DFT results

Within DFT (r2SCAN), TaMoTiC$_{3}$ (space group P3m1) (under an applied pressure of 16 GPa) is found to have a relative volume change of -4.559 %.
Experiment gives MgCu2O3 (Pmmn) a = 4, b = 9.35, c = 3.19 Å (diffraction, on the paper's own axes). Within DFT (r2SCAN), MgCu2O3 (space group Pmmn) is found to have an a of 4.018 Å, a lattice parameter b of 9.349 Å, a c-axis lattice parameter of 3.170 Å, a ρ of 5.561 g/cm3, an average nearest-neighbor distance of 1.936 Å and a shortest center-to-vertex distance in the O coordination polyhedron of 1.905 Å.
Sn$_{4}$SSe$_{2}$Te (space group P4mm) was studied in DFT (LDA), where its mean atomic volume equals 27.1 Å³/atom.
Within PBEsol+DMFT, VTi$_{2}$SSe$_{5}$ (space group P3m1) (+4.5% shear, axes [11$\bar{2}$0] and [1$\bar{1}$00]) is found to have a largest long-lived d-shell local moment in the paramagnetic state of 0.942 Bohr magnetons, a largest instantaneous d-shell moment m$_{inst}$ of 2.001 Bohr magnetons and a quasiparticle mass enhancement 1/Z of 1.788.
Within hybrid DFT (HSE06), GeC (space group P3m1) is found to have an electron effective mass of 0.44 m₀.
C$_{4}$H$_{12}$Br$_{4}$FeAs (space group F$\bar{4}$3m) was studied in r2SCAN+D3(BJ), where its calculated bandgap equals 1.87 eV.
PbCuF$_{6}$ (space group P3) was studied in SevenNet-0 (machine-learned potential) (remark: doubtful: it relaxed to a cell whose proportions differ from the given one's by over 8%), where its mean atomic volume equals 16.1 Å³/atom.
SrMg2F6 (space group C2/m) was studied in SevenNet-0 (machine-learned potential), where its bulk modulus B$_{0}$ equals 59 GPa.